NaSbSe2 in R-3m, point defect P_{Se}, 1-in-32 replacement; GGA-PBE (remark: doubtful: the cells may differ in a second way, such as a distortion that only some of them made, so their differences needn't come from the stated change); computed widest gap near the Fermi level 0.702 eV; vs measured: undoped NaSbSe2 (Fm-3m): band gap = 1.3 eV (298 K, approximate)
SnBiSbS4, point defect As_{S} (next to 3 Sb and 3 Sn) in a sheet, 1-in-16 replacement; GGA-PBE; computed widest gap near the Fermi level 0.490 eV; computed gap between filled and empty levels 0.000 eV
diamond cubic Si in Fd-3m, point defect O_{i}^{0}, 32-atom supercell; mBJ; computed widest gap near the Fermi level 1.272 eV; computed gap between filled and empty levels 1.272 eV; vs measured: undoped Si (adamantine, Fd-3m): band gap = 1.12 eV (300 K)
SnSiO4 in Cmmm; GGA-PBEsol; computed widest gap near the Fermi level 2.111 eV; computed gap between filled and empty levels 2.111 eV
HfZr2TiO8 in I-4; AM05; computed widest gap near the Fermi level 3.414 eV; computed gap between filled and empty levels 3.414 eV
ordered In0.5GaAl0.5O3 in R3, point defect Ga_{In}^{0}, 40-atom supercell; r²SCAN; computed widest gap near the Fermi level 3.317 eV; computed gap between filled and empty levels 3.317 eV
ordered Ti0.75Zr0.25O2 in Pmm2, point defect V_{Zr}^{0}, 48-atom supercell; GFN1-xTB (tight binding); computed widest gap near the Fermi level 1.781 eV; computed gap between filled and empty levels 1.781 eV
Al2TeSe, sheet; r²SCAN; computed widest gap near the Fermi level 2.155 eV; computed gap between filled and empty levels 2.155 eV
Al4SnO8 in C2/m, point defect V_{O}^{0} (next to 3 Al), 26-atom supercell; PBE0; computed widest gap near the Fermi level 4.531 eV; computed gap between filled and empty levels 4.531 eV
BN in P-6m2, point defect Si_{B} (site 1 of 2), 1-in-18 replacement; HSE06@PBE; computed widest gap near the Fermi level 2.351 eV; computed gap between filled and empty levels 2.351 eV; net spin moment of the cell 1 μB; largest spin moment on one atom 0.270 μB; vs measured: undoped BN (P-6m2): optical gap = 6.04 eV (deep-UV cryogenic micro-photoluminescence of the exciton)
ordered In0.5Ga1.5O3 in R3, point defect Si_{Ga} (site 2 of 3), 1-in-12 replacement; LDA; computed widest gap near the Fermi level 2.253 eV; computed gap between filled and empty levels 0.000 eV; vs measured: In0.5Ga1.5O3 (alloy, monoclinic beta-Ga2O3 type (dominant), C2/m): band gap = 4.55 eV (film)
cubic Li2S; rSCAN; computed widest gap near the Fermi level 3.852 eV; computed gap between filled and empty levels 3.852 eV
wurtzite AlAs in P6_3mc, point defect Se_{As}, 1-in-18 replacement; HSEsol; computed widest gap near the Fermi level 1.881 eV; computed gap between filled and empty levels 0.000 eV; largest spin moment on one atom 0.041 μB; vs measured: undoped AlAs (cubic, F-43m): band gap = 2.16 eV (indirect)
demicheleite-(Cl) (BiSCl), point defect V_{S}^{0}, 24-atom supercell; LDA; computed widest gap near the Fermi level 1.426 eV; computed gap between filled and empty levels 1.426 eV; vs measured: undoped BiSCl (Pnma): band gap = 1.89 eV (experimental value quoted from Springer Materials)
ordered MoS0.5Se1.5 in P3m1, point defect V_{S}^{0}, 24-atom supercell; HSE06@PBE; computed widest gap near the Fermi level 0.494 eV; computed gap between filled and empty levels 0.494 eV
Na2SiO3 in Cmc2_1; LDA; computed widest gap near the Fermi level 3.756 eV; computed gap between filled and empty levels 3.756 eV
InGaZnO4 in R3m, neutral In vacancy, 28-atom cell; r²SCAN; computed widest gap near the Fermi level 1.753 eV; computed gap between filled and empty levels 0.000 eV; vs measured: undoped InGaZnO4 (R-3m): band gap = 3.27 eV (powder, optical gap)
K2NaAlF6 in Fm-3m, Li substituting for Na, 1 in 4; HSE06@PBE; computed widest gap near the Fermi level 9.665 eV; computed gap between filled and empty levels 9.665 eV
Ba2ScTaO6 in P4/mmm, point defect Cu_{i}^{0}, 30-atom supercell; GGA-PBEsol; computed widest gap near the Fermi level 1.149 eV; computed gap between filled and empty levels 0.000 eV; vs measured: undoped Ba2ScTaO6 (Fm-3m): band gap = 4.66 eV (powder, diffuse reflectance)
ordered Ge0.25Si0.75C in P3m1; PBEsol0; computed widest gap near the Fermi level 3.559 eV; computed gap between filled and empty levels 3.559 eV
ordered MoSSe0.5Te0.5 in P3m1; PBE+D3(BJ); computed widest gap near the Fermi level 0.285 eV; computed gap between filled and empty levels 0.285 eV
3C-SiC in F-43m, P substituting for C, 1 in 16; PBEsol+D3; computed widest gap near the Fermi level 0.641 eV; computed gap between filled and empty levels 0.000 eV; vs measured: undoped SiC (β (cubic, diamond-type), F-43m): band gap = 2.2 eV
GaAl5N6 in Cm, point defect C_{N} (site 2 of 6), 1-in-18 replacement; r2SCAN+D3(BJ)-ATM; computed widest gap near the Fermi level 2.984 eV
GeSi2N4 in P2_1/m, point defect C_{N} (site 2 of 4), 6.25% C doping; GGA-PBEsol; computed widest gap near the Fermi level 2.246 eV; computed gap between filled and empty levels 0.258 eV
ordered Sn0.75Ge0.25O2 in Cmmm, point defect Ge_{Sn}^{0} (site 1 of 2), 48-atom supercell; PBE+D3(BJ); computed widest gap near the Fermi level 0.607 eV; computed gap between filled and empty levels 0.607 eV
LiGaTe2 in P-4m2; PBE+D3(BJ); computed widest gap near the Fermi level 0.710 eV; computed gap between filled and empty levels 0.710 eV; vs measured: LiGaTe2 (chalcopyrite, I-42d): band gap = 2.31 eV
B5N2P2As in Cm, point defect V_{As}^{0}, 40-atom supercell; PBE+D3(BJ); computed widest gap near the Fermi level 0.440 eV; computed gap between filled and empty levels 0.072 eV
delafossite CuAlO2 in R-3m, point defect Cd_{Cu}, 1-in-7 replacement; PW91; computed widest gap near the Fermi level 1.165 eV; computed gap between filled and empty levels 0.000 eV
Na2Te in Fm-3m, neutral Li interstitial, 24-atom cell; PBE+D3; computed widest gap near the Fermi level 1.860 eV; computed gap between filled and empty levels 0.000 eV
2H-SnS2 in P-3m1, Cl substituting for S, under +1.6% of biaxial strain in the (0001) plane, 1 in 18; LDA; computed widest gap near the Fermi level 0.868 eV; computed gap between filled and empty levels 0.000 eV; vs measured: undoped SnS2 (hexagonal, P-3m1): band gap = 2.3 eV
thenardite (Na2SO4), point defect Cd_{Na}, 1-in-8 replacement; HSE06@PBE; computed widest gap near the Fermi level 3.654 eV; computed gap between filled and empty levels 1.021 eV; net spin moment of the cell 0.992 μB; largest spin moment on one atom 0.278 μB
ordered MoS1.75Se0.25 in Cm, point defect Cr_{Mo} (site 1 of 4), 25% Cr doping; PBE+D2 (remark: doubtful); computed widest gap near the Fermi level 0.322 eV; computed gap between filled and empty levels 0.322 eV